Simulation summary

monoclinic Ag₅NiSn₂ (space group Pm) ((100) plane strained biaxially by +2.4%) was studied in PBE, where its calculated E_gap equals 0.0 eV.
Within PBEsol, trigonal GaAl₂As₃ (space group P3m1) is found to have a calculated E_gap of 1.0 eV.
cubic ScTlGe (space group F-43m) was studied in r2SCAN, where its calculated E_gap equals 0.0 eV.
Within GW (G0W0 from PBE), trigonal YAl₅N₆ (space group P-3m1) is found to have a calculated E_gap of 1.2 eV.
Within GW (G0W0 from PBE), tetragonal HfZr₃O₈ (space group P-4m2) (+1.6% biaxial (001) strain at constant perpendicular cell length) is found to have a calculated E_gap of 5.4 eV.
In the lab, Si3N4 (Fd-3m) shows a band gap of 4.8 eV (cubic spinel, powder, soft X-ray absorption and emission spectroscopy). gamma-Si₃N₄ (space group Fd-3m) was studied in HSE06@PBE, where its calculated E_gap equals 4.7 eV.
trigonal Ta₃WS₇Se (space group P3m1) was studied in LDA+SOC, where its calculated E_gap equals 0.0 eV.
Within HSE06@PBE, tetragonal Hf₃SiO₈ (space group P-4m2) is found to have a calculated E_gap of 3.5 eV.
triclinic HfZrCl₈ (space group P-1) was studied in PBE+D3(BJ), where its calculated E_gap equals 3.6 eV.
Within PBEsol, orthorhombic W₂MoSi₆ (space group Fmmm) (-1.5% [001] uniaxial strain) is found to have a calculated E_gap of 0.0 eV.
Measurements on In2S3 (β, I41/amd) find a band gap of 2.0 eV. rhombohedral In₂S₃ (space group R-3) was studied in HSE03, where its calculated E_gap equals 1.0 eV.
hexagonal NdGaGe (space group P-6m2) was studied in PBEsol (remark: not the ground state), where its calculated E_gap equals 0.0 eV.
Within LDA, cubic AgBi₃ (space group Pm-3m) is found to have a calculated E_gap of 0.0 eV.
Within PBE+D3(BJ), P-AuBr ((001) plane strained biaxially by +0.8%) is found to have a calculated E_gap of 1.6 eV.
In the lab, unstrained CaTiO3 (perovskite, Pnma) shows a band gap of 3.5 eV (approximate). cubic CaTiO₃ (space group Pm-3m) (in the unit cell of SrTiO₃) was studied in LDA, where its calculated E_gap equals 1.7 eV.
Within HSE06, monoclinic SnSi₃O₈ (space group C2) (at 10 GPa) is found to have a calculated E_gap of 5.0 eV.
PbZrO3 (space group Amm2) (-2.4% biaxial strain in the (001) plane) was studied in LDA, where its calculated E_gap equals 2.5 eV.
Within HSEsol, orthorhombic SbNbCl₄I₄ (space group Pmmm) is found to have a calculated E_gap of 0.0 eV.
cubic MgCdIn₄O₈ (space group F-43m) was studied in HSE06@PBE, where its calculated E_gap equals 2.9 eV.
In experiments on unstrained BaTiO3 (perovskite, P4mm), the band gap is 3.3 eV (approximate). BaTiO3 (space group Amm2) (+1% biaxial strain in the (001) plane, other dimensions held) was studied in HSE03, where its calculated E_gap equals 3.5 eV.
Within PBE+D3(BJ), W3HfSe5Te3 (space group Pm) is found to have a calculated E_gap of 0.0 eV.
Within PBEsol, Cu2ZnSnO4 (space group P-3m1) (at 4 GPa) is found to have a calculated E_gap of 0.0 eV.
Sc2InAlN4 (space group P4/mmm) was studied in GW (G0W0 from PBE), where its calculated E_gap equals 1.8 eV.
Within RPBE, TiVSi2 (space group Cmmm) (at 8 GPa) is found to have a calculated E_gap of 0.0 eV.